First-principles data

Within PBEsol, beta-HGaO2 [Pmn21] (+1% biaxial strain in the (001) plane) is found to have a volume of 7.9 Å³/atom. Experimentally, unstrained HGaO2 (Pnma) has a volume of 8.19 Å³/atom (diffraction).

Ge3Sn [P21/m] (-0.8% biaxial strain in the (001) plane) was studied in GFN1-xTB (tight binding), where its volume equals 25.8 Å³/atom.

Within PET-OMat-S (machine-learned potential), CuNi3Sn2Bi [Cm] (-1% uniaxial strain along [001]) is found to have a volume of 17.5 Å³/atom.

Within LDA, B20 iron monosilicide (+2% (111) biaxial strain) is found to have a volume of 10.8 Å³/atom.